First-principles data

[r2SCAN] GaB4P5 (R3m), -1% biaxial strain in the (0001) plane: calculated VBM–CBM gap = 0.0 eV
[r2SCAN+rVV10] S6Te2W3Zr (Imm2), -1% uniaxial strain along [001]: electronic density of states near the Fermi level (within about 0.4 eV) = 0.380 states/eV per atom
[HSE06] cadmium aluminum oxide (CdAl2O4) (P-42m): calculated smallest valence-to-conduction band gap at the same k-point = 4.181 eV
[MACE-MPA-0 (machine-learned potential)] zinc metasilicate (ZnSiO3) (R-3c): cell volume per atom = 9 Å3/atom; vs lab value: ZnSiO3 (C2/c): volume 11.05 Å³/atom (diffraction)
[PET-OMat-S (machine-learned potential)] PtPd3Fe4 (I4/mmm): formation energy per atom = -0.1 eV per atom
[PET-OMat-S (machine-learned potential)] AgSi2AsP2 (Cc): lowest ω_opt(Γ) (< 0 if imaginary) = 48.21 cm⁻¹
[AM05] SnTa5 (Cmmm) (remark: doubtful: it includes the strain energy of another functional's geometry): formation energy per atom = 0.0 eV per atom
[DD-RSH-CAM] zinc monoselenide (ZnSe) (P4_2/mnm), -0.75% biaxial strain in the (100) plane: calculated smallest valence-to-conduction band gap at the same k-point = 2.977 eV; vs lab value: unstrained ZnSe (zincblende, F-43m): band gap 2.7 eV (298 K)
[PBEsol] MgPb4S5 (R-3m), -1.5% uniaxial strain along [11-20], other dimensions held: strain-induced change in total energy = 1.799 meV/atom, longitudinal stress in uniaxial tension (+) or compression (−) = -1.533 GPa
[HSE06+D3] C16H10HgN4S4 (C2), at 3 GPa: cell volume per atom = 11 Å3/atom; vs lab value: C16H10HgN4S4 (C2) at ambient pressure: volume 12.51 Å³/atom (105 K, diffraction)
[PBEsol] Co2Fe3 (P-3m1): calculated VBM–CBM gap = 0.0 eV
[PBEsol] FeB4 (Pnnm), +3% biaxial strain in the (001) plane: electronic density of states near the Fermi level (within about 0.2 eV) = 0.414 states/eV per atom, strain-induced change in total energy = 23.36 meV/atom, average in-plane stress (tensile positive) = 17.33 GPa